Simulation summary

* Cd2 Cl7 Cs3 (I4/mmm, #139): DFT (PBEsol) static k value 9.4
* H1 I1 Rb4 Te1 (I4mm, #107): DFT (PBEsol) static k value 8.9
* dilanthanum trisulfide (La₂S₃) (R-3, #148): DFT (PBEsol) static k value 14.6; vs observed: La2S3 (phase not stated): static permittivity = 19.6 (at 1 kHz)
* Al1 Au1 O8 Se2 (C2/m, #12): DFT (PBEsol) static k value 6.1
* Cl1 N3 Pb1 (P2₁/m, #11): DFT (r2SCAN) static k value 42.4
* Cd1 Se1 Te3 Zn3 (R3m, #160), at 4 GPa: DFT (r2SCAN) static k value 9.6
* Al1 O1 P1 Se3 (P1, #1): DFT (r2SCAN) static k value 7.0
* F3 Li3 Mo1 O3 (R3, #146), at 1.5 GPa: DFT (PBEsol) static k value 9.9
* Ca1 Li2 Se4 Si1 (I-4, #82): DFT (PBEsol) static k value 7.6
* LuNbO4 (F-43m): PBEsol+D3(BJ)-ATM static k value 3.9; vs observed: LuNbO4 (C2/c): static permittivity = 17.4 (ceramic, microwave frequency (GHz))
* strontium disulfide (SrS₂) (C2/c, #15), on the lattice of CaS2: DFT (PBEsol) (remark: doubtful) static k value 10.1
* rhombohedral perovskite lanthanum gallium oxide, +3.6% uniaxial strain along [1-100]: DFT (r2SCAN) static k value 32.9; vs observed: unstrained LaGaO3 (perovskite, Pnma): static permittivity = 25 (298 K)
* NaGaSeTe (I212121): DFT (PBEsol) static k value 10.4
* BaSrBiTaO6 (R3): DFT (r2SCAN) (remark: doubtful: two programs disagree under PBEsol) static k value 69.2
* Cs1 H1 O1 (Cmc2₁, #36): DFT (r2SCAN) static k value 11.6
* magnesium hexafluorostannate (MgSnF₆) (Fm-3m, #225), at 4 GPa: DFT (PBEsol) static k value 4.9
* H4PbNCl3 (R3), at 4 GPa: DFT (PBEsol) static k value 10.0
* Li2ScGaSe4 (I-4): DFT (r2SCAN) static k value 8.0
* Ba1 O6 Pt2 Sr1 (Amm2, #38), on the lattice of BaCaPt2O6: DFT (r2SCAN) (remark: doubtful) static k value 12.3
* Cs2 Mg1 S1 Te2 Zn1 (Cm, #8): DFT (r2SCAN) static k value 8.8
* Mg2 Nb1 O6 Y1 (R3, #146): DFT (r2SCAN) static k value 17.2
* Al5 As3 P1 Sb1 (R3m, #160): DFT (PBEsol) (remark: doubtful) static k value 11.9
* Ga3 O8 Sc1 Zn2 (R-3m, #166): DFT (r2SCAN) static k value 11.9
* Ag1 Al1 Se2 Si1 Te2 (C2, #5): r2SCAN+D4 static k value 9.5
* Ag1 K2 Sb1 (Cmcm, #63): DFT (r2SCAN) static k value 10.7
* Al1 In1 O7 Si2 (C2, #5): DFT (r2SCAN) static k value 14.4
* ZnCdTe2 (Pmc21): DFT (r2SCAN) static k value 10.4
* ordered BaS₀.₂₅Se₀.₇₅ (Pmmm, #47): DFT (r2SCAN) static k value 12.8
* M'-lutetium orthotantalate (P2/c, #13): DFT (r2SCAN) static k value 18.0; vs observed: static permittivity = 16.2 (M'-type fergusonite, P2/a, ceramic, 300 K, infrared reflectivity fit)
* KTlSeS (Ima2), +1.5% uniaxial strain along [010]: DFT (PBEsol) (remark: doubtful) static k value 12.6
* As1 N6 Sb1 (R3, #146), +1.5% uniaxial strain along [11-20]: DFT (r2SCAN) (remark: doubtful) static k value 13.4
* zinc tantalate (ZnTa₂O₆) (C2, #5): DFT (PBEsol) static k value 15.0; vs observed: ZnTa2O6 (Pbcn): static permittivity = 38 (ceramic, microwave frequency)